Calculated properties

Within DFT-PBEsol, In₂Ag₂Au [I4mm, no. 107] is found to have a calculated band gap of 0.00 eV.
Sr2Ta2O7 [Cmc21] was studied in M06-SX, where its calculated band gap equals 4.99 eV. Measurements on Sr2Ta2O7 (Cmcm) find a band gap of 4.5 eV.
Within DFT-PBEsol, PtPbO₃ [Cmcm, no. 63] is found to have a calculated band gap of 0.24 eV.
ZnCd₂Mg₂Se₅ [Imm2, no. 44] (fixed Mg₂Cd₂ZnS₅ cell) was studied in DFT-PBEsol, where its calculated band gap equals 1.71 eV.
LuGeSi [Cmcm, no. 63] (fixed YGeSi cell) was studied in PBEsol+SOC, where its calculated band gap equals 0.00 eV.
Within DFT-PBEsol, SnMo3S2Se4Te2 [P3m1] is found to have a calculated band gap of 0.00 eV.
Within PBEsol+U, CaTiPb2O6 [F-43m] is found to have a calculated band gap of 1.87 eV.
Within DD-r2SCANH, AuKS₂ [Cmcm, no. 63] is found to have a calculated band gap of 2.52 eV.
Within HSE06+D3(BJ), C₅H₃Br₂N [Fmm2, no. 42] is found to have a calculated band gap of 4.52 eV.
Within DFT (r2SCAN), PtPdFeMg [Pmma, no. 51] (Pmma ordering, 100% unlike pairs) is found to have a calculated band gap of 0.00 eV.
TaPtSSe3 [P3m1] was studied in DFT-PBEsol, where its calculated band gap equals 0.00 eV.
Within TASK, CaRbClBr₂ [Cmcm, no. 63] is found to have a calculated band gap of 6.67 eV.
Mg₃STe₂ [Imm2, no. 44] was studied in evGW@r2SCAN, where its calculated band gap equals 3.95 eV.
Within HSE12s, 1T-palladium diselenide (uniaxially strained by +1.2% along [0001]) is found to have a calculated band gap of 0.00 eV. Experimentally, unstrained PdSe2 (layered pentagonal, Pbca) has a band gap of 0.5 eV (optical transmission and reflection).
NiPtGeSi [P4mm, no. 99] was studied in hybrid DFT (HSE06), where its calculated band gap equals 0.00 eV.
beta-niobium subcarbide [P3̄1m, no. 162] (shear strain of +2.25% between the [112̄0] and [11̄00] directions) was studied in DFT (LDA), where its calculated band gap equals 0.00 eV. In the lab, unstrained NbC0.5 (alloy, orthorhombic) shows a band gap of 0 eV (a metal, no gap).
Within HSEsol, PtPdYb₂Sb₂ [P4̄m2, no. 115] is found to have a calculated band gap of 0.00 eV.
Within r2SCAN+D3(BJ), C₂₈H₁₈N₂O₂ [P2₁/c, no. 14] is found to have a calculated band gap of 0.61 eV. Experimentally, C28H18N2O2 (P21/c) has an optical gap of 1.7 eV (film, UV-vis absorption edge).
Ir₈Ge [I4/mmm, no. 139] (+2% (110) biaxial strain) was studied in DFT-PBEsol, where its calculated band gap equals 0.00 eV.
CuGa2SbSe2 [I-4m2] was studied in HSE12s, where its calculated band gap equals 0.42 eV.
Within PBEsol+DMFT, SnInCo₂Ir₂Hf₂ [P4̄m2, no. 115] (fixed Hf₂Ir₂Co₂ZnIn cell) is found to have a calculated band gap of 0.00 eV.
W2Ta3Ni [P4/mmm] was studied in MN15-L, where its calculated band gap equals 0.00 eV.
Rb4SiO4 [P-1] (-2% uniaxial strain along [100]) was studied in DFT (LDA), where its calculated band gap equals 2.48 eV.
Within DFT-PBEsol, CrTa₁₁ [Cmmm, no. 65] (under 16 GPa pressure) is found to have a calculated band gap of 0.00 eV.